Calculated properties

Task: estimate the DFT (PBEsol) result for Mg5STe4 (R3m).
Answer: mean electron effective mass 0.22 electron masses

Task: estimate the MS-PBEl result for BaCu4Sb2 (Cmmm).
Answer: volume 21 Å³ per atom

Task: estimate the PET-OMat-S (machine-learned potential) result for PtNiCuRu (Pmmm).
Answer: volume 13 Å³ per atom

Q: What does DFT (r2SCAN) give for Ga4SiO8 (C2/m) ((001) biaxial strain, ε_∥ = +4.5%, ε_⊥ = 0) (remark: without LO-TO splitting)?
A: The highest zone-center phonon frequency is 809 cm⁻¹.

Task: estimate the GW (G0W0 from PBEsol) result for Cd2ICl3 (Cm).
Answer: calculated smallest direct gap 3.823 eV

Q: What does DD-RSH-CAM+SOC give for BeZnHgTe3 (Cc)?
A: The calculated band gap is 1.8 eV.

Task: estimate the DFT (r2SCAN) result for YNi2Ge2 (I4/mmm).
Answer: resistivity times mean free path, ρλ (along c) 9.783 10⁻¹⁶ Ω m²

Q: What does hybrid DFT (HSE06) give for YNiB2 (Amm2)?
A: The volume is 14 Å³ per atom.

Q: What does MACE-MPA-0 (machine-learned potential) give for FeCo2PdN (P4/mmm) (under +2.25% shear between [110] and [001])?
A: The lowest optical phonon at the zone centre (negative if imaginary) is 84.94 cm⁻¹.

Task: estimate the MACE-MPA-0 (machine-learned potential) result for ZnHgTi2O6 (R3).
Answer: volume 12 Å³ per atom

Task: estimate the DFT (r2SCAN) result for Sr2Ca4GeO8 (I4/mmm).
Answer: formation energy -2.8 eV per atom

Task: estimate the PET-OMat-S (machine-learned potential) result for beta-digallium triselenide (Cc).
Answer: volume 26 Å³ per atom
Experiment gives it a volume of 24.56 Å³/atom (diffraction).